DFT results

## O12Rb2Te3V [R-3m, No. 166]
PBE+U results
volume: 14.8 Å³ per atom

## cubic BaFeO3 [Pm-3m, No. 221]
PET-OMat-S (machine-learned potential) results
volume: 13.1 Å³ per atom
experimental value: BaFeO3 (R3m): volume 13.08 Å³/atom (293 K, diffraction)

## oldhamite (CaS)
optB88-vdW results
volume: 22.9 Å³ per atom
experimental value: volume 23.03 Å³/atom (diffraction)

## MnTe [R-3m, No. 166]
r²SCAN results
volume: 24.7 Å³ per atom
experimental value: MnTe (P63/mmc): volume 25.20 Å³/atom (diffraction)

## IK [P6_3/mmc, No. 194], 1 GPa
GGA-PBE results
volume: 42.7 Å³ per atom
experimental value: IK (Fm-3m) at ambient pressure: volume 43.78 Å³/atom (diffraction)

## LaO9Ta3 [C2/m, No. 12], ε_[001] = +1.6%, uniaxial
SevenNet-0 (machine-learned potential) results
volume: 14.5 Å³ per atom
experimental value: unstrained LaO9Ta3 (Pnma): volume 12.11 Å³/atom (diffraction)

## MoS4W [P-6m2, No. 187]
rVV10 results
volume: 18.6 Å³ per atom

## Al4SSe3 [P3m1, No. 156], +3% biaxial strain parallel to (0001)
PBE+D3(BJ) results
volume: 24.7 Å³ per atom

## GaSSbTe2 [R3m, No. 160]
PET-OMat-S+D3(BJ) (machine-learned potential) results
volume: 26.2 Å³ per atom

## AlGa2NP2 [Imm2, No. 44], 5 GPa
SevenNet-0 (machine-learned potential) results
volume: 16.4 Å³ per atom

## N3Nb2Zr [I4/mmm, No. 139]
PET-OMat-S (machine-learned potential) results
volume: 11.5 Å³ per atom

## Ge2NiPt [Pmn2_1, No. 31]
PET-OMat-S (machine-learned potential) results
volume: 15.5 Å³ per atom

## cubic CaMoO3
r²SCAN results
volume: 12.1 Å³ per atom
experimental value: CaMoO3 (Pnma): volume 11.84 Å³/atom (diffraction)

## Ge5Si3 [P-43m, No. 215]
optB88-vdW results
volume: 22.7 Å³ per atom

## Ca2O6ReTi [Fm-3m, No. 225]
MACE-MPA-0 (machine-learned potential) results
volume: 12.1 Å³ per atom

## ClPZr [P3m1, No. 156], -1.6% biaxial strain parallel to (0001)
PET-OMat-S+D3(BJ) (machine-learned potential) results
volume: 22.2 Å³ per atom